With r2SCAN, we obtain for HfTiNb2Si4 (Pmmm) a DOS within ~0.2 eV of EF of 0.495 states/eV per atom.
With r2SCAN, we obtain for InHfTi2N4 (P2/m) (+6.75% shear strain between [001] and [010]) a DOS within ~0.2 eV of EF of 0.467 states/eV per atom, a strain energy Es of 22.87 meV atom⁻¹ and a shear stress τ of 9.852 GPa.
Calculations on Au4Ge (I4/m) (on the lattice of Au4Sn) with r2SCAN yield a DOS within ~0.2 eV of EF of 0.365 states/eV per atom.
With optB88-vdW, we obtain for TaSe2 (R-3m) (+1.6% biaxial strain in the (0001) plane, other dimensions held) a DOS within ~0.2 eV of EF of 0.619 states/eV per atom and an average band velocity magnitude at EF of 4.382 10⁵ m/s.
With LDA, we obtain for Hf5Bi4 (I4/m) (+1.6% biaxial strain in the (001) plane, other dimensions held) a DOS within ~0.2 eV of EF of 0.984 states/eV per atom.
With MS1, we obtain for Pd6BiAs (R-3m) a DOS within ~0.2 eV of EF of 0.618 states/eV per atom.
With v2-sregTM, we obtain for Cu5Si (Amm2) a DOS within ~0.2 eV of EF of 0.265 states/eV per atom.
With HSE06, we obtain for CaScSb2 (I4/mmm) (+1.2% biaxial strain in the (001) plane) a DOS within ~0.2 eV of EF of 0.569 states/eV per atom, a strain energy Es of 2.260 meV atom⁻¹ and a mean in-plane stress σ∥ (positive = tensile) of 1.062 GPa.
With BLYP, we obtain for HfNi4S4 (I-42m) a DOS within ~0.2 eV of EF of 0.858 states/eV per atom.
Calculations on Ni2Al3 (I4/mmm) (+2.4% uniaxial strain along [100], other dimensions held) with AM05 yield a DOS within ~0.2 eV of EF of 0.273 states/eV per atom.
Calculations on Sr2HfRuO6 (C2/m) (at 10 GPa) with PBEsol yield a DOS within ~0.2 eV of EF of 0.262 states/eV per atom, a spin polarization near the Fermi level of -91.68 % and a largest on-site spin moment of 1.371 μB.
Calculations on HfZrSe2Te2 (C2/m) with LDA yield a DOS within ~0.2 eV of EF of 0.188 states/eV per atom.
With TPSS, we obtain for face-centered cubic Ni a DOS within ~0.2 eV of EF of 1.529 states/eV per atom, an average band velocity magnitude at EF of 2.949 10⁵ m/s, a spin polarization near the Fermi level of -78.92 % and a largest on-site spin moment of 0.656 μB. In the lab, it shows an ordered moment of 0.6 μB (for Ni, reduced to saturation at 0 K).
Calculations on CaNi4Ga3 (R-3m) with PBEsol yield a DOS within ~0.2 eV of EF of 0.548 states/eV per atom.
Calculations on HfRuIn5 (P4/mmm) with r2SCAN yield a DOS within ~0.2 eV of EF of 0.396 states/eV per atom, a modulus of rigidity (Hill average) of 36.53 GPa, a VRH Young's modulus of 97.39 GPa, an elastic stiffness coefficient c11 of 151.0 GPa, an elastic stiffness coefficient c12 of 55.49 GPa and an elastic stiffness coefficient c13 of 80.02 GPa.
With LDA, we obtain for MnFe2Pt2Pd5 (P4mm) (-2.4% biaxial strain in the (001) plane, other dimensions held) a DOS within ~0.2 eV of EF of 1.066 states/eV per atom, a spin polarization near the Fermi level of -16.96 % and a largest on-site spin moment of 3.583 μB.
Calculations on Lu2RhCuGe4 (Amm2) with BEEF-vdW yield a DOS within ~0.2 eV of EF of 0.290 states/eV per atom.
With rMS-RPBEl, we obtain for MgTi3Cu4 (R-3m) a DOS within ~0.2 eV of EF of 0.672 states/eV per atom, a spin polarization near the Fermi level of 1.12 % and a largest on-site spin moment of 0.798 μB.
With LDA, we obtain for Hf6MoSi (Pm-3) a DOS within ~0.2 eV of EF of 1.450 states/eV per atom.
With r2SCAN, we obtain for Zr3Ga2 (P4/mbm) a DOS within ~0.2 eV of EF of 1.035 states/eV per atom.
With r2SCAN, we obtain for TiNb4C4 (I4/m) (-1% uniaxial strain along [110]) a DOS within ~0.2 eV of EF of 0.440 states/eV per atom, a strain energy Es of 1.474 meV atom⁻¹ and a stress along the uniaxial loading direction (positive for tension) of -3.983 GPa.
With vdW-DF-cx, we obtain for RuRh2Al3 (P4/mmm) a DOS within ~0.2 eV of EF of 0.271 states/eV per atom.
With r2SCAN, we obtain for Ba2Zn7Cd (P-4m2) (+1% uniaxial strain along [110]) a DOS within ~0.2 eV of EF of 0.667 states/eV per atom, a strain energy Es of -0.042 meV atom⁻¹ and a stress along the uniaxial loading direction (positive for tension) of 0.013 GPa.
Calculations on Pt3Te2 (R32) with LDA yield a DOS within ~0.2 eV of EF of 0.312 states/eV per atom.
With PBEsol+SOC, we obtain for NiIn4 (Im-3m) (remark: doubtful) a DOS within ~0.2 eV of EF of 0.563 states/eV per atom.
With LDA (VWN), we obtain for RuIr2Si2 (P-3m1) a DOS within ~0.2 eV of EF of 0.545 states/eV per atom.
Calculations on Ni3AgSb2Bi (Cm) (-0.75% uniaxial strain along [001]) with LDA yield a DOS within ~0.2 eV of EF of 0.445 states/eV per atom.
With LAK, we obtain for Mg2Ge (P4/nmm) a DOS within ~0.2 eV of EF of 0.265 states/eV per atom and an E − E(Fm-3m) of 121.0 meV atom⁻¹.
With AM05, we obtain for VGaSe2 (R-3m) a DOS within ~0.2 eV of EF of 0.590 states/eV per atom and an average band velocity magnitude at EF of 4.098 10⁵ m/s.
With r2SCAN, we obtain for AgPbBi2Te4 (P2/m) (at 2 GPa) a DOS within ~0.2 eV of EF of 0.448 states/eV per atom.
With r2SCAN, we obtain for CaLaNi2Pb2 (P-3m1) a DOS within ~0.2 eV of EF of 0.779 states/eV per atom.
With r2SCAN, we obtain for Hf2ZrVN4 (Pmmm) (at 6 GPa) a DOS within ~0.2 eV of EF of 0.275 states/eV per atom, a spin polarization near the Fermi level of -1.36 % and a largest on-site spin moment of 1.912 μB.